| Crystal | Space group | experimental value | Functional | Remark | V/N [Å³/atom] |
|---|---|---|---|---|---|
| Lu5Sn3 | P63/mcm | - | PET-OMATPES (a learned potential that was trained on r2SCAN), at its own relaxed structure and not DFT's | - | 26.1 |
| Li2B4O7 | I41cd | volume 8.85 Å³/atom (diffraction) | r2SCAN+D4 | - | 8.8 |
| Ca3WO6 (calcium tungsten oxide) | P21/c | volume 12.91 Å³/atom (diffraction) | vdW-DF2 | - | 13.6 |
| 1T-TiS2 | P-3m1 | volume 18.96 Å³/atom (diffraction) | r2SCAN0 | - | 20.4 |
| NdB4 (neodymium boride) | P4/mbm | volume 10.56 Å³/atom (diffraction) | PBE+D3 | - | 10.5 |
| inverse spinel TiFe2O4 | Imma | TiFe2O4 (Fd-3m): volume 11.14 Å³/atom (diffraction) | RPBE | - | 11.2 |
| δ-Er2S3 | P21/m | volume 22.95 Å³/atom (diffraction) | vdW-DF3-opt2 | - | 22.7 |
| L10 PtFe | - | volume 13.70 Å³/atom (diffraction) | vdW-DF3-opt2 | - | 13.6 |
| orthorhombic CaSiN2 | - | volume 12.11 Å³/atom (150 K, diffraction) | optB88-vdW | - | 12.2 |
| cubic SnCs2Br6 | - | - | DFT-LDA | - | 32.1 |
| cubic RbBH4 | F-43m | - | vdW-DF-cx | - | 13.8 |
| SnTi2C MAX phase | - | - | hybrid DFT (HSE06) | - | 14.7 |
| cotunnite-type SnCl2 | Pnma | volume 26.49 Å³/atom (diffraction) | DFT (PBE) | - | 30.9 |
| CrB-type NbB | Cmcm | volume 11.39 Å³/atom (diffraction) | PBE0 | - | 11.3 |
| Ga3SmK3B12S12I | P6322 | volume 21.05 Å³/atom (293 K, diffraction) | rev-vdW-DF2 | - | 20.8 |
| SeCl4 | C2/c | volume 27.18 Å³/atom (diffraction) | vdW-DF-cx | - | 27.7 |
| Pd2In3 intermetallic | P-3m1 | - | DFT (r2SCAN) | - | 20.1 |
| CuF | F-43m | - | PBE+D3 | - | 14.0 |
| RbTbSe2 (rubidium terbium selenide) | R-3m | volume 30.37 Å³/atom (153 K, diffraction) | optB86b-vdW | - | 30.3 |
| AlB2-type ZrB2 | P6/mmm | volume 10.18 Å³/atom (diffraction) | DFT (r2SCAN) | - | 10.3 |
| tetragonal KHF2 | - | volume 13.68 Å³/atom (diffraction) | BLYP | - | 14.6 |
| cubic BAs | - | volume 13.63 Å³/atom (diffraction) | DFT (r2SCAN) | - | 13.7 |
| BiTeCl | P63mc | - | RPBE | - | 43.7 |
| 1T-FeI2 | - | - | B3LYP | it relaxed far from the starting structure | 49.9 |
| ulexite (NaCaB5O6(OH)6·5H2O) | - | volume 8.61 Å³/atom (diffraction) | BEEF-vdW | - | 9.1 |
| scheelite-type MoPbO4 | - | volume 14.90 Å³/atom (diffraction) | PBE0 | - | 15.1 |
| B2 GaRu | - | volume 13.64 Å³/atom (diffraction) | hybrid DFT (HSE06) | - | 13.4 |
| B2 GaNi | - | volume 12.09 Å³/atom (diffraction) | r2SCAN+rVV10 | - | 11.8 |
| ScAg2 intermetallic | I4/mmm | - | B3LYP | - | 19.6 |
| δ-MoN | P63mc | volume 10.01 Å³/atom (diffraction) | PBEsol, at 300 K with vibrations, on the crystal relaxed again in that | - | 9.9 |
| tetragonal BaO2 | - | volume 16.33 Å³/atom (diffraction) | PBE+D3 | - | 16.6 |
| TiN (titanium nitride) | - | volume 9.51 Å³/atom (diffraction) | r2SCAN+rVV10 | - | 9.4 |